Calculated properties

Within PET-OMat-S (machine-learned potential), CuScSe₂ [R3̄m, rhombohedral] is found to have a volume of 25.5 Å³ per atom.
VTi2SiC4 [P3m1] (-0.5% uniaxial strain along [11-20]) was studied in r2SCAN, where its volume equals 11.9 Å³ per atom.
LaMoN₃ [Pmc2₁, orthorhombic] was studied in r2SCANh, where its volume equals 13.7 Å³ per atom.
ordered Hf₀.₂₅Zr₀.₇₅Ga [Cm, monoclinic] was studied in r2SCAN+SOC, where its volume equals 19.0 Å³ per atom.
Within r2SCAN, wolframite-type MgWO4 [P2/c] (+0.8% biaxial strain in the (001) plane) is found to have a volume of 11.0 Å³ per atom. Experimentally, unstrained MgWO4 (P2/c) has a volume of 11.00 Å³/atom (diffraction).
Within PBEsol, Cu₃Rh [Cmmm, orthorhombic] is found to have a volume of 12.0 Å³ per atom.
B2 CoGa (+1% uniaxial strain along [001]) was studied in PET-OMAD-S (machine-learned potential), where its volume equals 11.5 Å³ per atom. In experiments on unstrained CoGa (Pm-3m), the volume is 11.92 Å³/atom (diffraction).
Ag2Zn2AlGaSe6 [P1] was studied in r2SCAN50, where its volume equals 23.9 Å³ per atom.
Within PBEsol, LaCu2BiO2Se2 [P4mm] (+0.5% biaxial strain in the (100) plane) is found to have a volume of 17.2 Å³ per atom.
Within r2SCAN+SOC, KTlI2 [R3m] (+1.5% uniaxial strain along [11-20]) is found to have a volume of 44.6 Å³ per atom.
Within r2SCAN+SOC, Lu₂NS [R3m, rhombohedral] is found to have a volume of 16.3 Å³ per atom.
Within PBEsol, AgMgO₆Se₂ [C2/m, monoclinic] is found to have a volume of 14.6 Å³ per atom.